With r²SCAN, we obtain for rhombohedral bismuth iron oxide (R3c) (ε_biax = +0.75% in the (0001) plane) a computed band gap of 1.83 eV. With GGA-PBE, we obtain for tetragonal RuFeAl2 (P4/mmm) a computed band gap of 0.00 eV. Calculations on YAl3O6 (R3) with r²SCAN yield a computed band gap of 5.89 eV. In the lab, CoSbS (Pbca) shows an optical gap of 0.62 eV (roughly, below 200 K, by extrapolating the optical absorption edge, on a single crystal). Calculations on cubic cobalt sulfoantimonide (CoSbS) (P2_13) with PBE0 yield a computed band gap of 2.01 eV. Experiment gives unstrained BN (h-BN, P63/mmc) a band gap of 5.9 eV (approximate). Calculations on h-BN (P63/mmc) (-2.4% biaxial strain in the (0001) plane) with r²SCAN yield a computed band gap of 4.36 eV. With r²SCAN, we obtain for rhombohedral Hf7CN6 (R-3m) (ε_biax = +2% in the (0001) plane) a computed band gap of 0.00 eV. With GGA-PBEsol, we obtain for an atomically thin sheet of molybdenum(III) chloride (MoCl3) (+1.2% in-plane biaxial strain) a computed band gap of 0.41 eV. Calculations on monoclinic SnGe4SeTe4 (Cm) with HSE06@PBE yield a computed band gap of 0.69 eV.